Calculations on hexagonal La3BeAlO7 (P63) with r²SCAN yield a volume of 14.1 Å³/atom.

With r²SCAN, we obtain for Li11Ti5O16 (P-1) a volume of 8.8 Å³/atom.

With PBEsol, we obtain for Ti3Cd2B4 (P-3m1) a volume of 12.0 Å³/atom.

Calculations on monoclinic Ni37B36 (C2) with r²SCAN yield a volume of 8.0 Å³/atom.

Measurements on PbI2 (R-3m) find a volume of 41.84 Å³/atom (diffraction). Calculations on orthorhombic PbI2 (Cccm) with r²SCAN+rVV10 yield a volume of 43.2 Å³/atom.

Calculations on tetragonal TiV5W3Ag (P4/nmm) with PBEsol yield a volume of 14.4 Å³/atom.

With r²SCAN, we obtain for orthorhombic Ba3Ru2O9 (Cmcm) a volume of 15.1 Å³/atom.

Calculations on trigonal Ni27Au14Ge10 (P-3) with r²SCAN yield a volume of 13.1 Å³/atom.

Calculations on monoclinic Cd2Zn3I8 (P21/m) with r²SCAN+rVV10 yield a volume of 36.3 Å³/atom.

Calculations on Co2Zn2N (P4/mmm) with r²SCAN yield a volume of 11.1 Å³/atom.

With r²SCAN, we obtain for rhombohedral Mg2Sn5Te8 (R-3m) a volume of 33.4 Å³/atom.

Experimentally, SiB6 (Pm-3m) has a volume of 10.06 Å³/atom (diffraction). Calculations on rhombohedral SiB6 (R-3m) with r²SCAN yield a volume of 9.3 Å³/atom.